Calculated properties

| crystal | symmetry | system | theory | remark | computed opt. band gap [eV] | experiment |
|---|---|---|---|---|---|---|
| omeiite (OsAs2) | Pnnm | on the r2SCAN structure | r2SCAN with independent particles and HSE06's gap, where absorption reaches 1 per μm | by direct transitions alone, 0.32 eV above the indirect gap | 1.60 | band gap 0.9 eV (powder, 300 K, optical reflectance) |
| CdI2-type zirconium diselenide | - | r2SCAN+rVV10 optimized structure | r2SCAN+rVV10 with independent particles and HSE06's gap, where absorption reaches 1 per μm | by direct transitions alone, 0.89 eV above the indirect gap | 1.86 | band gap 1.2 eV (1T) |
| rock-salt LiCl | Fm-3m | on the r2SCAN structure | r2SCAN with independent particles and r2SCAN's gap, where absorption reaches 1 per μm | - | 7.30 | band gap 9.5 eV (approximate, exciton absorption not clearly separated, optical absorption) |
| CdI2-type GeI2 | P-3m1 | on the r2SCAN+rVV10 structure | G0W0 and the Wannier-Mott model, for the lowest exciton, which may be dark or indirect | with the binding by the Wannier–Mott model | 2.78 | band gap 2.59 eV (optical measurement) |
| K1 S4 Si1 Yb1 | P2_1, no. 4 | using the r²SCAN-relaxed structure | r2SCAN with independent particles and HSE06's gap, where absorption reaches 1 per μm | - | 2.05 | K1 S4 Si1 Yb1 (monoclinic): band gap 2.34 eV (single crystal) |
| cesium germanium iodide (CsGeI3) | R3m, no. 160 | r2SCAN+rVV10 optimized structure | G0W0 and the Wannier-Mott model, for the lowest exciton, which may be dark or indirect | with the binding by the Wannier–Mott model | 1.41 | band gap 1.74 eV (300 K, band-edge photoluminescence peak) |
| As1 K3 Se11 Ta2 | Cc, no. 9 | r2SCAN+rVV10 optimized structure | G0W0 and the Bethe-Salpeter equation, for the lowest exciton, which may be dark or indirect | - | 1.90 | - |
| Bi1 O9 Sm1 W2 | Pnma, no. 62 | using the r²SCAN-relaxed structure | G0W0 and the Bethe-Salpeter equation, for the lowest exciton, which may be dark or indirect | 4f levels left out | 4.15 | - |
| antifluorite potassium telluride | - | r2SCAN+rVV10 optimized structure | r2SCAN+rVV10 with independent particles and HSE06's gap, where absorption reaches 1 per μm | by direct transitions alone, 0.06 eV above the indirect gap | 3.06 | - |
| cubic gadolinium oxide | - | using the r²SCAN-relaxed structure | r2SCAN with independent particles and HSE06's gap, where absorption reaches 1 per μm | - | 5.36 | band gap 5.3 eV (approximate) |
| 3C-SiC | F-43m | on the r2SCAN structure | r2SCAN with independent particles and HSE06's gap, where absorption reaches 1 per μm | by direct transitions alone, 3.49 eV above the indirect gap | 5.72 | band gap 2.2 eV (3C, bulk) |
| CdCl2-type nickel iodide | - | geometry from r2SCAN+U with rVV10 dispersion | r2SCAN+U+rVV10 with independent particles and G0W0's gap, where absorption reaches 1 per μm | by direct transitions alone, 0.39 eV above the indirect gap | 2.56 | band gap 1.8 eV (single crystal, 100 K, photoconductivity) |
| As1 Na1 Se2 | Pbca, no. 61 | r2SCAN+rVV10 optimized structure | r2SCAN+rVV10 with independent particles and HSE06's gap, where absorption reaches 1 per μm | - | 1.79 | As1 Na1 Se2 (gamma, monoclinic Pc): band gap 1.87 eV (powder, 300 K, diffuse reflectance) |
| As1 K3 Nb2 Se11 | Cc, no. 9 | r2SCAN+rVV10 optimized structure | r2SCAN+rVV10 with independent particles and HSE06's gap, where absorption reaches 1 per μm | by direct transitions alone, 0.06 eV above the indirect gap | 2.01 | - |
| Tl4Ta2S11 | P-1 | on the r2SCAN+rVV10 structure | r2SCAN+rVV10 with independent particles and HSE06's gap, where absorption reaches 1 per μm | by direct transitions alone, 0.07 eV above the indirect gap | 2.21 | - |
| niobium pentaiodide (NbI5) | P-1, no. 2 | r2SCAN+rVV10 optimized structure | G0W0 and the Wannier-Mott model, for the lowest exciton, which may be dark or indirect | estimated for the indirect exciton, with the direct one at 1.51 eV, and with the binding by the Wannier–Mott model | 1.40 | NbI5 (phase not stated): band gap 1.0 eV |
| K2Au2SnS4 | P-1 | on the r2SCAN+rVV10 structure | G0W0 and the Bethe-Salpeter equation, for the lowest exciton, which may be dark or indirect | estimated for the indirect exciton, with the direct one at 3.09 eV | 2.84 | band gap 2.78 eV |
| Tl3AsS4 | Pnma | on the r2SCAN+rVV10 structure | G0W0 and the Wannier-Mott model, for the lowest exciton, which may be dark or indirect | with the binding by the Wannier–Mott model | 2.47 | band gap 1.8 eV |
| barium chromate(V) (Ba3Cr2O8) | R-3m, no. 166 | after r2SCAN+U structural relaxation | r2SCAN+U with independent particles and HSE06's gap, where absorption reaches 1 per μm | - | 2.32 | - |
| HgIn2S4 | Fd-3m | on the r2SCAN structure | G0W0 and the Wannier-Mott model, for the lowest exciton, which may be dark or indirect | estimated for the indirect exciton, with the direct one at 1.72 eV, and with the binding by the Wannier–Mott model | 1.47 | band gap 2.0 eV (spinel, 300 K, direct, optical) |
| Pb7O4(BO3)Br3 | C2/c | on the r2SCAN structure | G0W0 and the Bethe-Salpeter equation, for the lowest exciton, which may be dark or indirect | - | 3.10 | - |
| Bi2 Cd1 S4 | C2/m, no. 12 | r2SCAN+rVV10 optimized structure | r2SCAN+rVV10 with independent particles and HSE06's gap, where absorption reaches 1 per μm | by direct transitions alone, 0.33 eV above the indirect gap | 2.31 | - |
| nickel phosphorus trisulfide (NiPS3) | C2/m, no. 12 | r2SCAN+rVV10 optimized structure | r2SCAN+rVV10 with independent particles and HSE06's gap, where absorption reaches 1 per μm | by direct transitions alone, 0.08 eV above the indirect gap | 3.02 | optical gap 1.6 eV (monoclinic) |
| Mo1 O7 Se1 Zn2 | P2_1, no. 4 | using the r²SCAN-relaxed structure | r2SCAN with independent particles and HSE06's gap, where absorption reaches 1 per μm | - | 5.36 | - |
| yellow-phase cesium tin iodide | - | r2SCAN+rVV10 optimized structure | r2SCAN+rVV10 with independent particles and HSE06's gap, where absorption reaches 1 per μm | by direct transitions alone, 0.11 eV above the indirect gap | 2.79 | - |
| boron subphosphide (B6P) | R-3m, no. 166 | using the r²SCAN-relaxed structure | G0W0 and the Wannier-Mott model, for the lowest exciton, which may be dark or indirect | estimated for the indirect exciton, with the direct one at 3.57 eV, and with the binding by the Wannier–Mott model | 3.30 | band gap 3.3 eV (boron carbide type, 300 K, indirect, E perpendicular to c, optical absorption) |
| trigonal lithium niobate | - | using the r²SCAN-relaxed structure | r2SCAN with independent particles and HSE06's gap, where absorption reaches 1 per μm | by direct transitions alone, 0.07 eV above the indirect gap | 5.10 | band gap 4.19 eV (ultraviolet reflectivity) |
| vacancy-ordered double perovskite rubidium hexabromotellurate | Fm-3m, no. 225 | r2SCAN+rVV10 optimized structure | G0W0 and the Bethe-Salpeter equation, for the lowest exciton, which may be dark or indirect | estimated for the indirect exciton, with the direct one at 3.27 eV | 2.91 | optical gap 2.0 eV (300 K, diffuse reflectance) |
| O11 Pb2 Se2 V2 | P-1, no. 2 | using the r²SCAN-relaxed structure | r2SCAN with independent particles and HSE06's gap, where absorption reaches 1 per μm | - | 3.71 | O11 Pb2 Se2 V2 (triclinic): band gap 2.39 eV |
| Rb3Ta2AsS11 | Cc | on the r2SCAN+rVV10 structure | G0W0 and the Bethe-Salpeter equation, for the lowest exciton, which may be dark or indirect | estimated for the indirect exciton, with the direct one at 2.57 eV | 2.50 | optical gap 2.21 eV (powder, electronic absorption spectroscopy) |
| zinc telluride (ZnTe) | - | r2SCAN+rVV10 optimized structure | G0W0 and the Wannier-Mott model, for the lowest exciton, which may be dark or indirect | with the binding by the Wannier–Mott model | 2.62 | band gap 2.25 eV (cubic, 300 K) |
| M'-type yttrium tantalate | - | using the r²SCAN-relaxed structure | G0W0 and the Bethe-Salpeter equation, for the lowest exciton, which may be dark or indirect | estimated for the indirect exciton, with the direct one at 5.45 eV | 5.01 | optical gap 5.1 eV (at an unstated temperature, from absorption and luminescence, on a powder) |